Computed values

Compound & Space group & Method & Result & lab value \\
\hline
zirconium dodecaboride & Fm$\bar{3}$m, no. 225 & rVV10 & polycrystalline shear modulus G 206 GPa; polycrystalline elastic modulus E 476 GPa; aggregate Poisson's ratio 0.156; elastic stiffness c11 432 GPa; elastic stiffness c12 130 GPa; elastic stiffness c13 130 GPa & C11 443 GPa (low-temperature measurement), C12 129 GPa (low-temperature measurement) \\
triclinic copper(II) tungstate & - & DFT-r2SCAN & polycrystalline shear modulus G 57.2 GPa; polycrystalline elastic modulus E 148 GPa; aggregate Poisson's ratio 0.290; elastic stiffness c11 191 GPa; elastic stiffness c12 109 GPa; elastic stiffness c13 106 GPa & - \\
NaI & Fm-3m & DFT-r2SCAN & polycrystalline shear modulus G 10.1 GPa; polycrystalline elastic modulus E 25.3 GPa; aggregate Poisson's ratio 0.255; elastic stiffness c11 35.6 GPa; elastic stiffness c12 8.0 GPa; elastic stiffness c13 8.0 GPa & shear modulus 8.4 GPa, Young's modulus 22 GPa, Poisson's ratio 0.28 (single crystal, 300 K, isotropic average of handbook single-crystal elastic constants), C11 29.31 GPa (single crystal, 293 K, ultrasonic), C12 9.15 GPa (NaCl type, single crystal, 298 K, adiabatic) \\
Cr3Si-type trimolybdenum silicide & - & r2SCAN+D4 & polycrystalline shear modulus G 143 GPa; polycrystalline elastic modulus E 365 GPa; aggregate Poisson's ratio 0.275; elastic stiffness c11 509 GPa; elastic stiffness c12 151 GPa; elastic stiffness c13 151 GPa & Young's modulus 294.2 GPa (293 K), C11 505 GPa (single crystal, nanoindentation) \\
titanium(III) oxychloride & Pmmn, no. 59 & DFT-r2SCAN & polycrystalline shear modulus G 20.4 GPa; polycrystalline elastic modulus E 49.5 GPa; aggregate Poisson's ratio 0.210; elastic stiffness c11 79.4 GPa; elastic stiffness c12 23.7 GPa; elastic stiffness c13 8.5 GPa & - \\
hexagonal rhenium diboride & - & optB86b-vdW & polycrystalline shear modulus G 273 GPa; polycrystalline elastic modulus E 648 GPa; aggregate Poisson's ratio 0.185; elastic stiffness c11 642 GPa; elastic stiffness c12 161 GPa; elastic stiffness c13 127 GPa & shear modulus 276 GPa (polycrystal, 300 K, resonant ultrasound spectroscopy), Young's modulus 712 GPa (polycrystal, nanoindentation), Poisson's ratio 0.21 (hexagonal ReB2 type, 295 K, resonant ultrasound spectroscopy), C11 674 GPa (hexagonal ReB2 type, 295 K, resonant ultrasound spectroscopy), C12 192 GPa (hexagonal ReB2 type, 295 K, resonant ultrasound spectroscopy), C13 185 GPa (295 K, resonant ultrasound spectroscopy) \\
lithium azide & C2/m, no. 12 & DFT-HSE06 & polycrystalline shear modulus G 12.1 GPa; polycrystalline elastic modulus E 32.6 GPa; aggregate Poisson's ratio 0.343; elastic stiffness c11 61.5 GPa; elastic stiffness c12 20.7 GPa; elastic stiffness c13 11.1 GPa & - \\
chalcopyrite CuGaSe2 & I-42d & r2SCAN+D3 & polycrystalline shear modulus G 32.5 GPa; polycrystalline elastic modulus E 84.8 GPa; aggregate Poisson's ratio 0.307; elastic stiffness c11 99.8 GPa; elastic stiffness c12 59.2 GPa; elastic stiffness c13 60.0 GPa & - \\
A7 antimony & - & r2SCAN0 & polycrystalline shear modulus G 24.7 GPa; polycrystalline elastic modulus E 59.7 GPa; aggregate Poisson's ratio 0.211; elastic stiffness c11 104 GPa; elastic stiffness c12 33.2 GPa; elastic stiffness c13 21.0 GPa & shear modulus 19.3 GPa, Young's modulus 77.9 GPa (as-cast), Poisson's ratio 0.33 (293 K), C11 99 GPa (rhombohedral A7, single crystal), C12 30.9 GPa (single crystal, 298 K), C13 26.4 GPa (single crystal, 298 K) \\
NaCl-type calcium telluride & - & BEEF-vdW & polycrystalline shear modulus G 23.0 GPa; polycrystalline elastic modulus E 56.5 GPa; aggregate Poisson's ratio 0.229; elastic stiffness c11 75.8 GPa; elastic stiffness c12 14.2 GPa; elastic stiffness c13 14.2 GPa & - \\
zincblende cadmium selenide & - & revPBE+D3 & polycrystalline shear modulus G 12.2 GPa; polycrystalline elastic modulus E 34.0 GPa; aggregate Poisson's ratio 0.388; elastic stiffness c11 59.3 GPa; elastic stiffness c12 46.5 GPa; elastic stiffness c13 46.5 GPa & CdSe (F-43m): Young's modulus 53 GPa (film, on GaSb (211)B substrate, nanoindentation); CdSe (P63mc): shear modulus 15 GPa (polycrystal, 298 K), Poisson's ratio 0.38 (polycrystal, 295 K, from pulse-echo speeds of sound) \\
L12 Zr$_{3}$Al & - & vdW-DF2 & polycrystalline shear modulus G 49.8 GPa; polycrystalline elastic modulus E 127 GPa; aggregate Poisson's ratio 0.272; elastic stiffness c11 136 GPa; elastic stiffness c12 70.9 GPa; elastic stiffness c13 70.9 GPa & Young's modulus 135 GPa (L1_2) \\
body-centered cubic potassium metal & - & DFT-r2SCAN & polycrystalline shear modulus G 1.17 GPa; polycrystalline elastic modulus E 3.15 GPa; aggregate Poisson's ratio 0.351; elastic stiffness c12 3.3 GPa; elastic stiffness c13 3.3 GPa; elastic stiffness c44 2.5 GPa & shear modulus 1.3 GPa (bcc), Young's modulus 3.4 GPa, Poisson's ratio 0.352, C12 3.1 GPa (cubic, single crystal, 298 K, adiabatic), C44 1.88 GPa (single crystal, 298 K, adiabatic) \\
cubic rubidium tetrahydroborate & F$\bar{4}$3m, no. 216 & rVV10 & polycrystalline shear modulus G 8.82 GPa; polycrystalline elastic modulus E 22.4 GPa; aggregate Poisson's ratio 0.271; elastic stiffness c11 40.7 GPa; elastic stiffness c12 4.2 GPa; elastic stiffness c13 4.2 GPa & - \\
lanthanum hexaboride & Pm$\bar{3}$m, no. 221 & r2SCANh & polycrystalline shear modulus G 139 GPa; polycrystalline elastic modulus E 332 GPa; aggregate Poisson's ratio 0.197; elastic stiffness c11 497 GPa; elastic stiffness c12 25.5 GPa; elastic stiffness c13 25.5 GPa & Young's modulus 479 GPa (298 K), Poisson's ratio 0.2, C11 453.3 GPa (single crystal, 300 K, sound velocity), C12 18 GPa (single crystal, 200 K, ultrasonic) \\
monazite-(Nd) (neodymium orthophosphate) & - & rev-vdW-DF2 & polycrystalline shear modulus G 60.6 GPa; polycrystalline elastic modulus E 156 GPa; aggregate Poisson's ratio 0.287; elastic stiffness c11 263 GPa; elastic stiffness c12 68.6 GPa; elastic stiffness c13 71.7 GPa & shear modulus 61 GPa (polycrystal), Young's modulus 157 GPa (polycrystal) \\